## CrB-type PtZr
r2SCAN results
formation energy per atom: -1.2 eV atom⁻¹
experiment: formation enthalpy = -190 kJ/mol

## IrRh₅Se₈ in P2/m
r2SCAN results
formation energy per atom: -0.4 eV atom⁻¹

## HgPtTl in P6̄2m
LDA results
formation energy per atom: 0.0 eV atom⁻¹

## S₂Ta in P6₃mc
optB86b-vdW results
formation energy per atom: -1.1 eV atom⁻¹
experiment: S2Ta (phase not stated): formation enthalpy = -84.6 kcal/mol (298 K)

## Hf₃Se₂ in I4/mmm
optB86b-vdW results
formation energy per atom: -1.0 eV atom⁻¹

## Sm3Au3Sb4 in I-43d
r2SCAN+rVV10 results
formation energy per atom: -1.0 eV atom⁻¹

## monoclinic CaO₆Sr₂W
PBE0 results
formation energy per atom: -2.9 eV atom⁻¹

## F₄O₄SeZn₃ in P2/m
r2SCAN+rVV10 results
formation energy per atom: -1.7 eV atom⁻¹

## Mo₂Ni₃Pd₃W in Pmmm
r2SCAN results
formation energy per atom: 0.0 eV atom⁻¹

## FeCoPt in Imm2
r2SCAN results
formation energy per atom: -0.2 eV atom⁻¹

## Cs₂F₄O₃W in P1̄
r2SCAN+rVV10 results
formation energy per atom: -2.6 eV atom⁻¹

## LiNiSi2O6 in P21/c
r2SCAN+U results
formation energy per atom: -2.4 eV atom⁻¹

## RhSe₃TlZn in R3m
r2SCAN results
formation energy per atom: -0.6 eV atom⁻¹

## loellingite As₂Fe
r2SCAN+rVV10 results
formation energy per atom: -0.2 eV atom⁻¹
experiment: formation enthalpy = -86 kJ/mol, or -0.2971 eV/atom (powder, high-temperature calorimetry by Stolyarova)

## B₃Ba₅BrO₉ in P2₁
r2SCAN+rVV10 results
formation energy per atom: -3.0 eV atom⁻¹

## Zn23In2O26 in Amm2
r2SCAN results
formation energy per atom: -1.6 eV atom⁻¹

## Ge₂N₄Sc₃ in P3̄m1
r2SCAN results
formation energy per atom: -1.2 eV atom⁻¹

## KLiCdTe2 in Cmc21
r2SCAN+rVV10 results
formation energy per atom: -1.0 eV atom⁻¹

## CaMg₄Zn in P6̄m2
revTPSS results
formation energy per atom: 0.0 eV atom⁻¹

## Cl₆Li₃Lu in C2
r2SCAN results
formation energy per atom: -2.3 eV atom⁻¹

## TlSi18As6 in P-31m
r2SCAN results
formation energy per atom: 0.0 eV atom⁻¹

## Ac₂InO₂ in I4/mmm
r2SCAN results
formation energy per atom: -2.6 eV atom⁻¹

## HgLa₂N₁₀Y₈ in I4/mmm
r2SCAN results
formation energy per atom: -1.7 eV atom⁻¹

## Mg₅O₁₂Zn₇ in Pm
r2SCAN+rVV10 results
formation energy per atom: -2.2 eV atom⁻¹